Computed values

ScGa2AlO6 (R3); MACE-MPA-0+D3(BJ) (machine-learned potential); C44: 84.81 GPa; isotropic Poisson ratio (VRH): 0.306; aggregate compressional wave velocity V$_{P}$: 7.928 km s⁻¹; speed of sound (shear waves, polycrystal): 4.191 km s⁻¹; Θ$_{D}$ (elastic): 648.2 K
Al$_{3}$PAs$_{2}$ (P3m1, trigonal), cell parameters taken from Ga$_{3}$PAs$_{2}$; GFN1-xTB (tight binding); C44: 24.52 GPa; isotropic Poisson ratio (VRH): 0.233; aggregate compressional wave velocity V$_{P}$: 5.067 km s⁻¹; speed of sound (shear waves, polycrystal): 2.990 km s⁻¹; Θ$_{D}$ (elastic): 344.4 K
face-centered cubic Pd; DFT-PBE; C44: 70.53 GPa; isotropic Poisson ratio (VRH): 0.371; aggregate compressional wave velocity V$_{P}$: 4.476 km s⁻¹; speed of sound (shear waves, polycrystal): 2.025 km s⁻¹; Θ$_{D}$ (elastic): 272.8 K; vs measured: C44 71.7 GPa (fcc, 298 K), Poisson's ratio 0.39 (polycrystal, 295 K), longitudinal speed of sound 4540 m/s (fcc, 293 K), transverse speed of sound 2.005 km/s (cubic, 0 K), Debye temperature 275 K (fcc, calorimetric, approximate)
WC-type NbN (P-6m2); PET-OMat-S (machine-learned potential); C44: 197.3 GPa; isotropic Poisson ratio (VRH): 0.227; aggregate compressional wave velocity V$_{P}$: 8.637 km s⁻¹; speed of sound (shear waves, polycrystal): 5.131 km s⁻¹; Θ$_{D}$ (elastic): 758.0 K; vs measured: NbN (hexagonal epsilon-NbN, P63/mmc): Poisson's ratio 0.272 (ceramic, 300 K, ultrasonic interferometry), longitudinal speed of sound 8.77 km/s (ceramic, 300 K, ultrasonic interferometry), transverse speed of sound 4.91 km/s (ceramic, 300 K, ultrasonic interferometry); NbN (phase not stated): Debye temperature 309 K